Computed values

According to r2SCAN+rVV10, La₃Ni₂Sn₃ (Cmcm, no. 63) has a volumetric mass density of 7.46 g cm⁻³, an energy relative to competing phases of 20 meV per atom, a cohesive energy of 4.83 eV per atom and a total density of states (TDOS) at EF of 0.42 per eV per atom.

At the the study of a defect in HSE06 (on r2SCAN's structures) level, F on the O site (F_O) in Ba₂Hf₃Nb₄O₁₈ (P2₁/c, no. 14) shows a dopant donor level below the CBM (HSE06) of 0.82 eV and a HSE06 depth of the defect's deepest level from the nearer band edge of 0.82 eV.

At the r2SCAN level, the (51-1) surface of Au₈Zn₂Sb (C2/m, no. 12) shows a specific surface energy of 0.7 J/m².

According to PBEsol, antifluorite dimagnesium silicide has a mean atomic volume of 21 Å³ per atom. When Mg2Si (Fm-3m) is measured, the volume is 21.22 Å³/atom (diffraction).

According to r2SCANh, Be₁₆Ge₁₅BiAs₃₂ (P-4, no. 81) has a mean atomic volume of 20 Å³ per atom.

At the r2SCAN level, SrNd2BeO5 (Pna21) shows a mean atomic volume of 13 Å³ per atom.

According to r2SCAN, the (10-1) surface of Sc₂SeS₂ (C2/m, no. 12) has a specific surface energy of 0.5 J/m².

At the band alignment in G0W0 (on r2SCAN's bands) level, the (111) surface of rubidium aluminate (RbAlO₂) (Fd-3m, no. 227) (remark: from the mean of two faces 0.8 eV apart; the crystal distorts in a learned potential) shows an electron affinity χ of the lowest-energy surface from G_0W_0 of 0.03 eV.

According to r2SCAN, K₃Ca₂TaO₆ (C2/m, no. 12) has a K0 of 85 GPa.

According to r2SCAN, FeAlSi (I4mm, no. 107) has a volumetric mass density of 5.08 g cm⁻³, an energy relative to competing phases of 39 meV per atom, a cohesive energy of 4.54 eV per atom and a total density of states (TDOS) at EF of 0.18 per eV per atom.

At the r2SCAN level, the (100) surface of PbPt2O4 (P-1) shows a specific surface energy of 1.2 J/m².

According to r2SCAN, pucherite (bismuth vanadium tetraoxide) has a formation energy from the elements of -2.1 eV per atom.